Calculated properties

When SiSe (P21/c) is calculated with DFT-r2SCAN, the net magnetic moment is 0.00 μB per atom.
When V₃InO₉ (C2/c) is calculated with DFT-r2SCAN, the density is 3.14 g/cm³, the energy above competing phases is 2 meV/atom and the cohesive energy is 5.61 eV/atom.
When a neutral missing I atom (v_I) in Tl₄GeI₆ (P4/mnc) (I-rich growth conditions) is calculated with r²SCAN+rVV10, the formation energy is 2.43 eV.
When a (201̄)-oriented InSr₂Ge surface (P2₁/m) is calculated with DFT-r2SCAN, the surface energy is 0.58 J/m².
We ran r²SCAN+rVV10 on Hf2Se3 (Cc) and found that its formation energy is -1.46 eV per atom.
We ran DFT-r2SCAN on a neutral missing S atom (v_S) in perovskite barium zirconium sulfide (Pnma) and found that its change of the net moment by a vacancy is 0.00 μB.
We ran DFT-r2SCAN on TaTi₅Mg₄O₁₆ (P1) and found that its density is 4.44 g/cm³, its energy above competing phases is 57 meV/atom and its cohesive energy is 6.38 eV/atom.
When the S interstitial (Sᵢ) in calcium metagermanate perovskite (Pnma) is calculated with the study of a defect (r²SCAN, against HSE06's band edges), the defect's formation energy in mid-gap, under the growth that favours it is 5.75 eV and the interstitial's formation energy in mid-gap, from its element is 5.46 eV.
When PdNb₃ (Cmmm) is calculated with DFT-r2SCAN, the net magnetic moment is 0.00 μB per atom.
When PbPd₅Si (P4/mmm) is calculated with DFT-r2SCAN, the volume is 16.2 Å³ per atom.
We ran the study of doping limits (r²SCAN, against HSE06's band edges) on Hg₂Ag₂Te₃O₁₂ (P2₁/c) and found that its n-type doping limit below the conduction-band bottom is -0.36 eV and its p-type doping limit above the valence-band top is 1.09 eV.
When SrSnS3 (Pnma) is calculated with DFT-HSE06, the computed least direct gap is 1.89 eV.
When Pb₉As₄S₁₅ (R3m) is calculated with r²SCAN+rVV10, the net magnetic moment is 0.00 μB per atom.
We ran DFT-r2SCAN on Nb₃HfC (Pnma) and found that its formation energy is -0.14 eV per atom.
We ran r²SCAN+U+rVV10 on Mn₇BeBa₁₆I₄₈ (P1̄) (remark: the magnetic order is undecided) and found that its net magnetic moment is 0.07 μB per atom.
When Sc3InO6 (R3) is calculated with DFT-r2SCAN, the computed band gap is 4.64 eV.
When a (0001)-oriented kagome SnCo surface (spin polarisation off) is calculated with RPBE, the surface energy is 1.03 J/m².
When ReMoV₂ (Fm3̄m) is calculated with DFT-r2SCAN, the net magnetic moment is 0.00 μB per atom.
We ran DFT-r2SCAN on sodium orthovanadate (Na₃VO₄) (Pmn2₁) and found that its density is 2.60 g/cm³, its energy above competing phases is -82 meV/atom and its cohesive energy is 4.75 eV/atom. Experimentally, Na3VO4 (cubic) has a density of 2.722 g/cm³.
We ran DFT-HSE06 on InZn₃CuS₅ (C222₁) and found that its computed band gap is 2.01 eV.
When Rb₃OF (C2/c) is calculated with DFT-r2SCAN, the density is 3.28 g/cm³, the energy above competing phases is 54 meV/atom and the cohesive energy is 2.92 eV/atom.
We ran DFT-r2SCAN on Pr2Mn3Cu9As7 (P-6) (remark: 4f moments left out; the magnetic order is undecided) and found that its largest atomic moment is 4.12 μB, its magnetisation is 0.17 T, its size of the spin polarisation at Fermi level is 6 % and its lead of parallel spins over the best other order is -106 meV per magnetic atom.
When Ho₈Cr₇O₃₂S (I222) is calculated with r²SCAN+U, the shear modulus is 52 GPa and the Young's modulus is 138 GPa.
When the (111) surface of B2 CaCd (Pm-3m) is calculated with DFT-r2SCAN, the work function is 2.93 eV.
When Ag₂H₃C₆O₄SCl (P2₁/c) is calculated with r²SCAN+rVV10, the net magnetic moment is 0.00 μB per atom.
When Sc₅CuSe₄ (I4/m) is calculated with r²SCAN+rVV10, the elongation of the equilibrium shape is 1.03, the flatness of the equilibrium shape is 1, the share of the equilibrium shape on its main form of face is 42 %, the mean surface energy of the equilibrium shape is 0.88 J/m², the formation energy of a 5 nm particle is -1.361 eV per atom and the sphericity of the equilibrium shape is 0.848.
We ran DFT-r2SCAN on V₂TiGeN (Cmcm) (spin polarisation off) and found that its volume is 12.1 Å³ per atom.
We ran r²SCAN+rVV10 on CdCu₂GeTeS₃ (Cm) and found that its share of the equilibrium shape on its main form of face is 19 %.
When Li16Tl15Zn16PtS32 (P1) is calculated with r²SCANh (remark: the magnetic order is undecided), the net magnetic moment is 0.01 μB per atom.
When In5As3S3 (Cm) is calculated with r²SCAN+rVV10, the density is 4.92 g/cm³, the energy above competing phases is 38 meV/atom and the cohesive energy is 3.39 eV/atom.
We ran DD-RSH-CAM on Ga₂ZnGeN₄ (Pmn2₁) (against: GaN) and found that its computed band gap by DD-RSH-CAM is 3.75 eV. Experiment gives Ga2ZnGeN4 (alloy, P63mc) a band gap of 3.02 eV.
We ran DFT-r2SCAN on MgAg₂SiS₄ (Pc) and found that its electrons' distance to the next band at their edge is 1.11 eV, its holes' least distance to the next band, among the states near their edge is 0.12 eV, its hole mass in the lightest direction is 1.43 mₑ, its hole mass in the heaviest direction is 2.60 mₑ, its distance from the holes' edge to the other spin's is 0.00 eV and its holes' distance to the next band at their edge is 0.23 eV.